DFT results

At the r2SCAN+U+rVV10 level, Cs2MoICl5 in C2/m shows a V/N of 30.6 Å³ per atom.
According to r2SCAN meta-GGA, ordered LaHg₁.₅Zn₀.₅ in P6/mmm, hexagonal has a V/N of 25.8 Å³ per atom.
At the r2SCAN+rVV10 level, Br3 F1 Pd1 Rb2 in Amm2, orthorhombic shows a V/N of 29.9 Å³ per atom.
According to r2SCAN meta-GGA, beta-Li₂BeSiO₄ has a V/N of 8.8 Å³ per atom. In experiments on it, the volume is 8.88 Å³/atom (diffraction).
According to HSE06+D3, Br3 O1 P1 in Pnma, orthorhombic has a V/N of 28.6 Å³ per atom. In the lab, it shows a volume of 29.13 Å³/atom (diffraction).
According to r2SCAN+rVV10, Li2MnF5 in P-1 has a V/N of 10.9 Å³ per atom. Experimentally, Li2MnF5 (C2/c) has a volume of 10.62 Å³/atom (diffraction).
According to r2SCAN meta-GGA, BaInO2Cl in P-6m2 has a V/N of 23.1 Å³ per atom.
At the r2SCAN meta-GGA level, Cd1 Cu2 O2 in C2/c, monoclinic shows a V/N of 13.2 Å³ per atom.
At the HSE06 hybrid DFT level, Cs1 Cu1 Se3 Zn2 in Ama2, orthorhombic shows a V/N of 25.2 Å³ per atom.
At the r2SCAN meta-GGA level, Bi1 Li2 Mg1 in F-43m, cubic shows a V/N of 22.2 Å³ per atom.
At the r2SCAN meta-GGA level, Os1 Re1 U2 in Pmm2, orthorhombic shows a V/N of 18.1 Å³ per atom.
At the r2SCAN meta-GGA level, C2 Ca1 O6 Rb2 in R-3m, rhombohedral shows a V/N of 14.7 Å³ per atom.